Simulation summary

formula; space group; case; functional; remark; result; expt.
IrNiSn4; P4/mmm, No. 123; (101) face, 7.2-Å-thick slab; GGA-PBEsol; doubtful; density of states within about 0.2 eV of the Fermi level 0.387 states/eV per atom; -
PtIn5; I4/mcm; (110) surface, 10.5 Å film; r2SCAN meta-GGA; -; "mean distance to the nearest neighbour 2.826 Å; distance between the film's outermost nuclei 9.331 Å; shortest distance between two atoms 2.747 Å"; -
Al5P2As3; C2; -; PET-MAD-S 1.6 (machine-learned potential); -; elastic Debye temperature 433.8 K; -
HfPdNiAl; P-6m2, No. 187; -; r2SCAN meta-GGA; -; "lattice constant a 4.156 Å; lattice constant c 8.320 Å; density 9.890 g/cm³; mean distance to the nearest neighbour 2.561 Å; shortest distance between two atoms 2.470 Å"; -
SrSc2O4; Fd-3m; Hg substituting for Sc, 1 in 8; r²SCAN+rVV10; -; substitution energy 9.80 eV; -
Sb3Te2; R-3m, No. 166; (10-11) face, 10.9-Å-thick slab; vdW-DF-C09; doubtful: it includes the strain energy of another functional's geometry; surface energy 0.56 J/m2; -
glaserite-type K1.5Na0.5MoO4; P-3m1, No. 164; neutral F_i, 42-atom supercell; DFT-LDA; doubtful; computed widest gap near the Fermi level 2.856 eV; -
Ag2Te3Mo3O16; C2, No. 5; -; HSE06 hybrid DFT; -; "computed widest gap near the Fermi level 3.285 eV; computed gap between filled and empty levels 3.285 eV"; band gap = 2.85 eV
gold(III) phosphate; C2/c, No. 15; Pt_Au, 1 in every 6 substituted; GGA-PBEsol; -; "net spin moment of the cell 1 μB; largest spin moment on one atom 0.440 μB"; -
Mg2Zn4S5Te; P3, No. 143; neutral V_Zn (next to 4 S), 36-site supercell, all Δμ = 0 relative to the elemental phases; HSE06 hybrid DFT; doubtful: it includes the strain energy of another functional's geometry; defect formation energy 5.48 eV; -
NaGaO2; Pna21; (010) surface, 3.6 Å film; r²SCAN+rVV10; -; computed smallest direct gap 2.678 eV; -
lead diselenide; I4/mcm, No. 140; (100) face, 9.6-Å-thick slab; HISS+SOC; -; ionization energy 5.11 eV; -
VNbO4; I41/a, No. 88; -; GGA-PBEsol; -; energy of formation -2.46 eV/atom; -
HgZnSe2; I-42d; (110) surface, 10.4 Å film; HSE06 hybrid DFT; -; "mean distance to the nearest neighbour 2.481 Å; distance between the film's outermost nuclei 8.961 Å; shortest distance between two atoms 2.396 Å"; -
Ti2Co6B; Fm-3m, No. 225; -; GGA-PBEsol; -; "density of states within about 0.4 eV of the Fermi level 0.781 states/eV per atom; largest spin moment on one atom 0.000 μB"; -
SrCd6Zn4; P-6m2, No. 187; -; r2SCAN meta-GGA; -; volume 20.9 Å³/atom; -
MgLa7; Fm-3m; neutral Mg-on-La antisite (next to 12 La), 32-atom cell, Mg-rich; DFT-LDA; doubtful: it includes the strain energy of another functional's geometry; defect formation energy 0.18 eV; -
rock-salt niobium carbide; -; Sb_Nb, 1 in every 16 substituted; HISS; -; density of states within about 0.4 eV of the Fermi level 0.274 states/eV per atom; -
AuInTe2; Pccm, No. 49; 2D sheet, 4 layers thick; PBEsol+D4; -; ionization energy 4.91 eV; -
Ag8SbP2; C2/m, No. 12; -; DFT-LDA; -; density of states within about 0.4 eV of the Fermi level 0.248 states/eV per atom; -
BaSr2Ag3O6; C2/m, No. 12; -; LAK; -; density of states within about 0.4 eV of the Fermi level 0.152 states/eV per atom; -
FrCdI3; C2/m; (110) surface, 17.4 Å film; HISS+SOC; -; electron affinity 2.77 eV; -
Hf4RhPd; Cmmm; -; HSE06 hybrid DFT; -; density of states within about 0.2 eV of the Fermi level 0.486 states/eV per atom; -
CaHgO2; P63/mmc, No. 194; (11-20) face, 3.6-Å-thick slab; r²SCAN+D3(BJ)-ATM; -; surface energy 0.68 J/m2; -
Mg6RhAg; I4/mmm, No. 139; (100) face, 6.8-Å-thick slab; sX-LDA; doubtful; density of states within about 0.2 eV of the Fermi level 0.364 states/eV per atom; -
LaAuAs; P3m1, No. 156; (11-20) face, 11.0-Å-thick slab; r2SCAN meta-GGA; doubtful: it includes the strain energy of another functional's geometry; surface energy 0.76 J/m2; -
chalcopyrite cadmium germanium arsenide; -; Ru_Ge, 1 in every 8 substituted; MS2; doubtful: it includes the strain energy of another functional's geometry; substitution energy 1.16 eV; -
TiSi3C4; Cm, No. 8; (010) face, 7.8-Å-thick slab; r²SCAN+D3(BJ)-ATM; -; electron affinity 3.66 eV; -
MgZn6O7; Imm2; neutral O vacancy (site 2 of 4), 28-atom cell, from the pure elements; MACE-MPA-0 (machine-learned potential); -; defect formation energy 4.75 eV; -
ordered In0.5Ga0.25Al0.25Te; I-42m, No. 121; (100) face, 12.4-Å-thick slab; HSE06 hybrid DFT; -; computed smallest direct gap 0.652 eV; -
GeSi2; I41/amd, No. 141; (001) face, H-terminated 12.4 Å slab; DFT-LDA; -; ionization energy 4.92 eV; -
ordered Ga0.75Al0.25As0.5Sb0.5; Pm, No. 6; Zn_Ga (site 3 of 3), 1 in every 12 substituted; r²SCAN+SOC; doubtful: it includes the strain energy of another functional's geometry; substitution energy 0.47 eV; -